Within MACE-MPA-0 (machine-learned potential), indium monoselenide (Pnnm, #58) is found to have a cell volume per atom of 28.7 A^3/atom.
N3NbTaV (P-6m2, #187) (14% unlike-species pairs, P-6m2 ordering) was studied in PET-MAD-S 1.6 (machine-learned potential), where its cell volume per atom equals 10.1 A^3/atom.
Within MACE-MPA-0 (machine-learned potential), CdMnGeO4 (Imma) (+2.4% biaxial strain in the (001) plane) is found to have a cell volume per atom of 12.9 A^3/atom.
Within DFT-LDA, NiAl2 (P-3m1) is found to have a cell volume per atom of 12.9 A^3/atom.
Cd4SSeTe2 (Pm, #6) (under 4 GPa) was studied in DFT (PBEsol), where its cell volume per atom equals 28.0 A^3/atom.
Ge4SSe2Te (Pm, #6) (ε_biax = +0.5% in the (001) plane) was studied in rev-vdW-DF2, where its cell volume per atom equals 24.3 A^3/atom.
AlF5Fe (Immm, #71) (+1.5% [010] uniaxial strain) was studied in DFT (PBEsol), where its cell volume per atom equals 12.0 A^3/atom. In experiments on unstrained AlF5Fe (Immm), the volume is 11.71 Å³/atom (diffraction).
GeSi2Sn (P3m1, #156) (-0.75% [1-100] uniaxial strain) was studied in r2SCAN meta-GGA, where its cell volume per atom equals 24.0 A^3/atom.
Within DFT (PBEsol), SrPbZrTiO6 (Pmm2) is found to have a cell volume per atom of 13.3 A^3/atom.
Within PET-OMat-S (machine-learned potential), NbO6Sr2Zr (P4/mmm, #123) (under 16 GPa) is found to have a cell volume per atom of 13.0 A^3/atom.
AgBaIn2Ir (I4mm, #107) (-0.5% [110] uniaxial strain) was studied in DFT (PBEsol), where its cell volume per atom equals 24.4 A^3/atom.
Within PET-MAD-S 1.6 (machine-learned potential), NaCl-type strontium selenide (ε_biax = +1% in the (001) plane) is found to have a cell volume per atom of 31.3 A^3/atom. In experiments on unstrained SrSe (Fm-3m), the volume is 30.23 Å³/atom (diffraction).
Al4SSe3 (P3m1, #156) (ε_biax = -1.5% in the (0001) plane) was studied in PET-OMAD-S+D3(BJ) (machine-learned potential), where its cell volume per atom equals 22.0 A^3/atom.
copper aluminate spinel was studied in DFT (PBEsol) (remark: not the ground state), where its cell volume per atom equals 9.4 A^3/atom. Experiment gives it a volume of 9.33 Å³/atom (diffraction).
Within Stillinger-Weber (force field), Hg2SSe (P-4m2, #115) (+1% [001] uniaxial strain) is found to have a cell volume per atom of 26.6 A^3/atom.
Within DFT (PBEsol), Ge2Pt3RuSi2 (Pm, #6) is found to have a cell volume per atom of 15.1 A^3/atom.